Calculated properties

Crystal  Symmetry  Functional  Average volume per atom [Å^3/atom]  lab value
CSi2Ge3  Imm2  PBEsol  17.8  -
L12 Pt3In  Pm-3m  PET-OMAD-S (machine-learned potential)  15.9  volume 15.86 Å³/atom (diffraction)